Q: What does mBEEF give for TiHfZr2 [P4/mmm]?
A: The atomic volume is 21.1 Å³ per atom.

Q: What does LDA give for SnHf₂S₃Se₃ [#146]?
A: The atomic volume is 22.8 Å³ per atom.

Q: What does rVV10 give for Ag₂N₂C₂SO [#6]?
A: The elastic Debye temperature θD is 128.5 K.

Task: estimate the r2SCAN result for Ag₃As₁₁ [#8].
Answer: atomic volume 25.0 Å³ per atom

Q: What does HSE06 give for TaLu₂ScO₇ [#63]?
A: The atomic volume is 12.4 Å³ per atom.

Q: What does PBEsol give for CGeSi₃ [#160]?
A: The B0 is 96 GPa.

Task: estimate the PBEsol result for In₃Sc₂YN₆ [#156] (remark: without LO-TO splitting).
Answer: highest optical phonon frequency at Γ 601 cm-1

Task: estimate the r2SCAN result for 2H-GaP (-2.25% biaxial strain in the (11-20) plane).
Answer: lattice parameter along the a axis 3.789 angstrom, lattice parameter c 6.193 angstrom, mass density 4.269 g cm⁻³, mean NN distance 2.324 angstrom, shortest P nearest-neighbour distance 2.324 angstrom and longest P bond length in the first coordination shell 2.343 angstrom
Measurements on GaP (P63mc) find a = 3.842, c = 6.335 Å (nanostructure, synchrotron X-ray diffraction). Measurements on unstrained GaP (cubic -43m, F-43m) find a density of 4130 kg/m³.

Task: estimate the PET-MAD-S 1.6 (machine-learned potential) result for LuCs₃BrCl₅ [#1].
Answer: B0 13 GPa

Task: estimate the LDA result for Ag₂MgGeSe₄ [#121].
Answer: atomic volume 24.8 Å³ per atom

Task: estimate the MACE-MPA-0 (machine-learned potential) result for GaGd₃O [#221] (-3.6% uniaxial strain along [001]) (remark: not the ground state; without LO-TO splitting).
Answer: highest optical phonon frequency at Γ 415 cm-1

Q: What does PBEsol give for Zn₅Ni₄Cu [#123]?
A: The atomic volume is 11.6 Å³ per atom.

Q: What does PBEsol give for BaBeSbH [P3m1]?
A: The me* is 0.97 m_0.

Q: What does HSE06 give for SnGe4C [I-4m2] (at 3 GPa)?
A: The atomic volume is 19.8 Å³ per atom.

Q: What does PBEsol give for Au₄SnSiBi₄ [#6]?
A: The B0 is 65 GPa.

Q: What does SevenNet-0 (machine-learned potential) give for Ga₅As₄Sb [#160]?
A: The minimum optical phonon frequency ω_min at the Γ point (imaginary modes negative) is 30.95 cm-1.